First-principles data

crystal, space group, case, theory, volume per atom [Å3/atom], measured
WS3, "P6/mmm, #191", -, GFN1-xTB (tight binding), 27.6, -
NbP, I41md, +2% biaxial strain in the (001) plane, GGA-PBEsol, 15.9, -
chalcopyrite CuInSe2, -, uniaxial [001] strain of -3%, r²SCAN, 24.4, unstrained CuInSe2 (I-42d): volume = 24.26 Å³/atom (diffraction)
Hf2S2SeTe, P3m1, -, DFT-LDA, 23.1, -
LiF, -, "(001) biaxial strain, ε = -0.5%", PET-OMAD-S (machine-learned potential), 8.0, unstrained LiF (Fm-3m): volume = 8.17 Å³/atom (diffraction)
δ′-NbN, P63/mmc, -, r²SCAN, 10.7, volume = 10.55 Å³/atom (diffraction)
cubic BaZrO3, Pm-3m, "at 8 GPa, started as P4mm", GGA-PBEsol, 14.1, BaZrO3 (Pm-3m) at ambient pressure: volume = 14.73 Å³/atom (diffraction)
Ba2LaFe3O9, "P-3m1, #164", uniaxial [11-20] strain of -1%, PET-OMat-S (machine-learned potential), 12.6, -
W2MoReTe8, "Pm, #6", "(001) biaxial strain, ε = +0.8%", PBE+D3(BJ), 24.7, -
VSn2S6, P-3m1, -1% biaxial strain in the (0001) plane, PBE+D3(BJ), 20.4, -
AgIn2Sn2, "I4/mmm, #139", -, GGA-PBEsol, 23.9, -
InGaSc2N4, "P3m1, #156", -, GGA-PBE, 14.2, -
Bi3Sb2Te5, "R-3m, #166", -, GGA-PBEsol, 31.1, -
cubic SrTiO3, Pm-3m, -2% uniaxial strain along [001], rigid-ion Morse (force field), 12.0, unstrained SrTiO3 (Pm-3m): volume = 11.85 Å³/atom (diffraction)
LaBi3O8, "Cm, #8", "(100) biaxial strain, ε = +1.5%", MACE-MPA-0 (machine-learned potential), 15.8, -
Hf3ReS4Se4, P3m1, at 4 GPa, PBE+D3(BJ), 20.0, -